DFT results

crystal  space group  case  functional  remark  result  observed
orthorhombic In$_5$Sc$_3$N$_8$  P222, no. 16  -  PBEsol  -  directionally averaged hole effective mass (harmonic mean) 1.652 m₀; energy difference ΔE with respect to the Cmm2 ordered configuration 3.549 meV atom⁻¹  -
rhombohedral ZrHfN$_2$  R-3m, no. 166  -  PBEsol  -  density 10.67 g/cm^3; average nearest-neighbor distance ⟨d$_{NN}$⟩ 2.248 Å; unit-cell edge length a 3.195 Å; lattice parameter c 15.73 Å; mean Hf-site bond distance (CN = 6) 2.233 Å  -
rhombohedral lithium aluminum selenide  R-3m, no. 166  -  LDA  -  average volume per atom 17.9 A^3/atom  -
InCrV2O8  C2/m  -1% biaxial strain in the (001) plane  PBEsol  -  net spin moment 0.25 μB per atom  -
orthorhombic silicon dioxide  Pna2$_1$, no. 33  (001) biaxial strain, ε = +1.5%  Vashishta (force field)  -  average volume per atom 14.5 A^3/atom  unstrained SiO2 (P3221): volume 12.58 Å³/atom (298 K, diffraction)
rhombohedral LaTaP$_2$I$_2$  R-3m, no. 166  -  PBE  doubtful  density of states within about 0.2 eV of the Fermi energy 0.227 states/eV per atom  -
Ti3Al  P63/mmc  +3.6% shear strain between [0001] and [1-100]  LDA  -  lowest optical phonon frequency at Γ (imaginary shown as negative) 134.5 cm-1  -
triclinic Gd$_3$NCl$_6$  P-1, no. 2  -  PBE+U  -  calculated k-mesh bandgap (can be wider than the actual bandgap, values under 0.1 eV given as 0) 3.75 eV  -
rhombohedral Li$_8$ZrO$_6$  R-3, no. 148  -  rigid-ion Morse (force field)  -  average volume per atom 9.1 A^3/atom  -
hexagonal lithium bismuthide  P6$_3$/mmc, no. 194  +1.6% uniaxial deformation along [11-20]  GW (G0W0@PBE)  -  calculated lowest direct band-gap energy E$_{dir}$ 1.430 eV  -
1T-hafnium disulphide  P-3m1, no. 164  (0001) biaxial strain, ε = +0.8%  LDA  -  average volume per atom 21.0 A^3/atom  -
CsPbBr2Cl  P4/mmm  +1.6% biaxial strain in the (100) plane, other dimensions held  WC  -  directionally averaged hole effective mass (harmonic mean) 0.166 m₀; ΔE vs. the undeformed cell 3.868 meV atom⁻¹; half-trace of the in-plane stress tensor (compression negative) 0.937 GPa  -
TaV3O8  Pmmm  -  LDA  doubtful: it includes the strain energy of another functional's geometry  E$_{form}$ -2.89 eV per atom  -
orthorhombic LuAgSe$_2$  P2$_1$2$_1$2$_1$, no. 19  +1.2% uniaxial deformation along [100]  PBEsol  -  average volume per atom 23.0 A^3/atom  -
VWN2  Pmm2  +2.4% biaxial strain in the (001) plane  PBEsol  -  d$_{max}$ from V to its first coordination shell 2.146 Å; out-of-plane strain normal to (001) -1.232 %  -
orthorhombic Zn$_2$CdO$_3$  Cmc2$_1$, no. 36  -  PET-OMat-S+D3(BJ) (machine-learned potential)  without LO-TO splitting  highest phonon wavenumber at q = 0 (without LO–TO splitting) 518 cm-1  -